We ran DFT (PBE) on the chalcopyrite CdSnAs2 (110) surface in I-42d (d_slab = 6.5 Å) (remark: doubtful: it includes the strain energy of another functional's geometry) and found that its surface energy σ is 0.47 J/m2. We ran r2SCAN meta-GGA on IrCo2 in P-3m1 (under -0.8% of biaxial strain in the (0001) plane) and found that its DOS within ~0.4 eV of EF is 0.923 states/eV per atom, its near-EF spin polarization is -30.19 % and its largest local spin magnetic moment μ_spin is 1.909 Bohr magnetons. We ran WC on FeCoSi in P-3m1 (at a (0001) biaxial strain of -1.2%, indices referred to the ordered structure's axes) and found that its DOS within ~0.4 eV of EF is 0.681 states/eV per atom, its near-EF spin polarization is -15.19 % and its largest local spin magnetic moment μ_spin is 2.636 Bohr magnetons. When substitutional Ge on the Si site (Ge_{Si}) (8-fold site) in ZrCuSi2 in P4/nmm (1 of 16 replaced) is calculated with DFT (PBE), the DOS within ~0.4 eV of EF is 0.344 states/eV per atom. We ran r2SCAN meta-GGA on the Al3InAsSb3 (11-20) surface in R3m (d_slab = 4.3 Å) and found that its surface energy σ is 0.78 J/m2. When the Ga2AlP3 (100) surface in I-4m2 (d_slab = 5.8 Å) is calculated with DFT (PBEsol), the ionization potential (IP) is 5.50 eV. We ran DFT (PBEsol) on NaLiNb2O6 in R3 and found that its volume per atom is 11.9 Å^3/atom. When the (100) surface of RuIr6 in C2/m (8.5 Å film) is calculated with DFT (PBEsol), the workfunction is 5.21 eV. We ran DFT (PBEsol) on Zn2HfGeO6 in R3 and found that its ε(0) is 23.7. When S substituting for P in Al5PAs4 in R3m (1 in 4) is calculated with DFT (PBE) (remark: doubtful), the net magnetic moment of the simulation cell (spin only) is 0.175 Bohr magnetons and the largest local spin magnetic moment μ_spin is 0.008 Bohr magnetons. When Sb2SeTe2 in R3m is calculated with DFT-LDA, the theoretical minimum direct energy gap is 0.370 eV. In experiments on Sb2SeTe2 (R-3m), the band gap is 0.34 eV (296 K, optical transmission). When Hf2Al3NbC6 in C2 is calculated with DFT (PBE), the mean Hf–neighbor distance (6 nearest neighbors) is 2.267 Å and the mean Al–neighbor distance (6 nearest neighbors) is 2.220 Å. We ran PET-OMat-S+D3(BJ) (machine-learned potential) on the neutral Zn vacancy (V_{Zn}) in smithsonite (ZnCO3) in R-3c (40-atom cell, chemical potentials of the pure elements) and found that its defect formation energy is 5.41 eV. When a neutral N vacancy (next to 2 Al and 4 Sc) in Sc4AlN5 in C2/m (30-atom cell, from the pure elements) is calculated with DFT (PBE) (remark: doubtful: it includes the strain energy of another functional's geometry), the defect formation energy is 3.03 eV. When a (11-20) film of Li (about 8 Å thick) is calculated with DFT-LDA, the workfunction is 3.02 eV. When the Fe2PtPd (110) surface in Pmmm (d_slab = 8.8 Å) is calculated with DFT (PBE), the total magnetic moment per atom is 1.69 Bohr magnetons per atom. When ordered In0.6Ga0.4P in I-4m2 is calculated with DFT (PBE), the length of lattice vector a is 4.076 Å, the c-axis lattice parameter is 29.04 Å, the density is 4.397 g/cm^3, the mean nearest-neighbour distance is 2.476 Å and the mean In–neighbor distance (4 nearest neighbors) is 2.558 Å. We ran MACE-MPA-0 (machine-learned potential) on B33 NiTi and found that its enthalpy of formation is -0.39 eV atom⁻¹. As measured, NiTi (phase not stated) has a formation enthalpy of -67.8 kJ/mol. We ran vdW-DF-cx on ordered MgS0.5Se0.5 in C2/m (-2.4% biaxial epitaxial strain on (11-20), i.e. {110} referred to the cubic parent cell) and found that its theoretical largest gap near EF is 2.042 eV and its theoretical energy gap between occupied and unoccupied states is 2.042 eV. When MgSnO3 in R32 is calculated with DFT (PBE), the density is 5.437 g/cm^3, the mean nearest-neighbour distance is 2.065 Å, the length of lattice vector a is 5.306 Å, the c-axis lattice parameter is 14.36 Å and the mean Sn–neighbor distance (6 nearest neighbors) is 2.112 Å. We ran DFT (PBEsol) on a (110) film of InN (about 11 Å thick, with Ga for the outermost In) and found that its electron affinity is 5.17 eV. We ran WC on MgHgSi2S5O in P1 and found that its electron band mass is 0.19 m_0. We ran DFT-LDA on substitutional I on the Te site (I_{Te}) in RhTe2 in Pa-3 (1 of 16 replaced) (remark: doubtful: it includes the strain energy of another functional's geometry) and found that its energy of substitution is 0.15 eV. We ran WC on rock-salt SnS in Fm-3m and found that its theoretical electronic band gap is 0.00 eV. In experiments on SnS (Pnma), the band gap is 1.08 eV (300 K, optical absorption). When Pt substituting for Co in CsCl-type SiCo in Pm-3m (1 in 16) is calculated with DFT (PBEsol) (remark: doubtful: it includes the strain energy of another functional's geometry), the energy of substitution is 1.27 eV. When the (001) face of white tin (Sn) (d_slab = 8.9 Å) is calculated with DFT (PBE), the surface energy σ is 0.46 J/m2. Experiment gives Sn (I41/amd) a mean surface energy of 0.69 J/m². We ran DFT (PBE) on the hexagonal Gd2O3 (0001) surface in P-3m1 (d_slab = 17.9 Å) and found that its ionization potential (IP) is 5.87 eV. When the R-Nb2O5 (100) surface in C2/m (d_slab = 12.9 Å) is calculated with DFT-LDA (remark: doubtful: it includes the strain energy of another functional's geometry), the surface energy σ is 0.95 J/m2. We ran DFT (PBEsol) on In2GaPSb2 in I-4m2 and found that its theoretical electronic band gap is 0.00 eV. We ran DFT (PBE) on a (001) film of TiSi2 (about 9 Å thick, with Hf for the outermost Ti) and found that its mean nearest-neighbour distance is 2.581 Å, its thickness excluding van der Waals radii is 6.788 Å and its dNN between a substituted site and the rest of the film is 2.711 Å. When a thin (100)-oriented layer of RbGaF4 (film thickness ~7 Å, plane indexed on the ordered lattice) is calculated with HSE06@PBE, the electron affinity is 2.60 eV. We ran HSE06@PBE on the hexagonal Lu2O3 (0001) surface (d_slab = 5.7 Å) and found that its theoretical electronic band gap is 5.31 eV. In experiments on bulk Lu2O3 (Ia-3), the band gap is 5.5 eV.